At the GGA-PBEsol level, Ag3 Co4 (#139) (with the lattice vectors of Ir4Ag3) shows an average distance from each atom to its closest neighbor of 2.533 Å and an average distance from the Co site to its 12 nearest neighbors of 2.681 Å. At the MACE-MPA-0+D3(BJ) (machine-learned potential) level, C5H8NO3PS (P21/c) (at 4.5 GPa) (remark: doubtful: it relaxed to a cell whose proportions differ from the given one's by over 8%; without LO-TO splitting) shows a highest optical phonon frequency at Γ of 3193 1/cm. According to r²SCAN, Mo1 Pd2 Ti3 (#164) (at 16 GPa) has a density of states within about 0.4 eV of the Fermi energy of 0.888 states/eV per atom. Experimentally, C3H12BN (R3m) has a volume of 8.25 Å³/atom (150 K, diffraction). At the SCAN+rVV10 level, C3H12BN (R3m) shows an atomic volume of 7.4 Å3/atom.